Computed values

formula	space group	system	functional	remark	result	lab value
Sc3Ru2Ir	P4/mmm	on the lattice of Sc3Ru2Ni	DFT-HSE06	-	DOS within ~0.2 eV of EF 0.395 states/eV per atom	-
VRhSn	F-43m	on the lattice of TaRhSn	DFT-r2SCAN	-	nearest-neighbor distance averaged over all atoms 2.665 angstrom; mean distance d_avg of the 4 nearest atoms from the V site 2.665 angstrom	-
BiSAt	P21/m	+3% uniaxial strain along [100]	BEEF-vdW	-	volume 41 Å³ per atom	-
Ag2HgSiS4	I-42m	-	DFT-HSE06	-	calculated Eg 1.6 eV	-
InAlPSb	P222_1	-	DFT-PBEsol	doubtful: the gap is so narrow that the bands may be inverted	average electron effective mass 0.07 m₀	-
double perovskite strontium aluminum tantalate	-	-	r2SCAN+D3(BJ)	without LO-TO splitting	highest optical phonon frequency at Γ 879 1/cm	-
Ba2SrPbPt2O6	Cm	+0.8% biaxial strain in the (010) plane	SevenNet-l3i5 (machine-learned potential)	-	energy difference ΔE with respect to the unstrained lattice 1.024 meV per atom; ⟨σ∥⟩ (tension positive) 1.205 GPa	-
TaRuN	P4/nmm	-	DFT-r2SCAN	-	ρ0λ along c 44.18 10⁻¹⁶ Ω m²	-
AlGe2Sb	I-42d	-0.8% biaxial strain in the (001) plane	optB86b-vdW	-	energy difference ΔE with respect to the unstrained lattice 0.961 meV per atom; ⟨σ∥⟩ (tension positive) -0.716 GPa	-
TaInSe2	P-6m2	-	SCAN+rVV10	-	calculated Eg 0.0 eV	-
Sc4P3Se	I4/mmm	-	DFT-PBEsol	-	volume 18 Å³ per atom	-
BaZnSiGe2	I4mm	-	DFT-r2SCAN	-	density ρ 5.733 g/cc; nearest-neighbor distance averaged over all atoms 2.744 angstrom; a-axis lattice constant 4.684 angstrom; unit cell dimension c 9.930 angstrom; mean distance d_avg of the 5 nearest atoms from the Zn site 2.631 angstrom	-
Sc2AgGa3	Pmm2	at 8 GPa	DFT-r2SCAN	-	lowest zone-center optical phonon frequency (negative if imaginary) 86.88 1/cm	-
germanium(IV) oxide	C2/c	-	DFT-PBEsol	-	volume 14 Å³ per atom	GeO2 (P42/mnm): volume = 9.21 Å³/atom (diffraction)
BaIrNiGa	R3m	-	DFT-r2SCAN	-	volume 22 Å³ per atom	-
CoNi2Ga	P4/mmm	-	OFR2	-	magnetic moment 0.5 Bohr magnetons per atom	-
HgBe2SSe2	P3m1	-	PET-MAD-S 1.6 (machine-learned potential)	-	bulk elastic modulus 63 GPa	-
MgCdZn3SSe4	Cm	-	DFT-HSE06	-	formation energy per atom -1.0 eV atom⁻¹	-
ScInW2O8	P-3m1	-	DFT-HSE06	-	formation energy per atom -2.3 eV atom⁻¹	-
Al5AsSb4	R3m	-	PET-OMAD-S (machine-learned potential)	-	second-order elastic constant C44 26.17 GPa; Poisson's ratio (Hill) 0.268; estimated Vickers hardness (empirical correlation) 4.431 GPa; longitudinal acoustic velocity (polycrystalline average) 4.718 km/s; polycrystalline shear wave velocity 2.657 km/s; elastic Debye temperature θD 290.4 K	-
GeAs2Te4	R-3m	-2.4% uniaxial strain along [1-100]	r2SCAN+rVV10	-	energy difference ΔE with respect to the unstrained lattice 4.072 meV per atom; axial stress under uniaxial loading (tensile positive) -1.941 GPa	-
Ca4H6BrCl	C2/m	-	HLE16	-	mean clamped-ion dielectric constant 4.168; isotropically averaged refractive index n(λ → ∞) 2.042	-
AgGaSeTe	I2_12_12_1	on the lattice of AgAlSeTe	DFT-PBEsol	-	calculated Eg 0.2 eV	-
V3Mo5	P4/mmm	-	DFT-PBEsol	doubtful: the average over energy may be far from the value at the Fermi level itself, and can even change the other way	DOS within ~0.2 eV of EF 0.564 states/eV per atom	-